Computed values

r²SCAN predicts that Lu2CoGe2 (space group C2/m) has a cell volume per atom of 18 Å^3/atom. r²SCAN gives PrAlGe (space group I4₁md, tetragonal) a cell volume per atom of 23 Å^3/atom. In experiments on it, the volume is 22.07 Å³/atom (diffraction). HSE gives Ba₂SiTe₄ (space group P2₁/m, monoclinic) a cell volume per atom of 38 Å^3/atom. r2SCAN+U gives Li₃V(PO₄)₂ (space group C2/m, monoclinic) a cell volume per atom of 10 Å^3/atom. r²SCAN predicts that MnB₄ (space group Pnnm, orthorhombic) has a cell volume per atom of 7 Å^3/atom. Measurements on MnB4 (C2/m) find a volume of 7.33 Å³/atom (diffraction). r2SCANh predicts that SrZnB₂O₅ (space group C2, monoclinic) has a cell volume per atom of 12 Å^3/atom. r2SCAN+U predicts that NaCu₃O₂ (space group Ibam, orthorhombic) has a cell volume per atom of 13 Å^3/atom. HSE06+D3 predicts that Cd3ZnTe4 (space group I-42m) has a cell volume per atom of 32 Å^3/atom.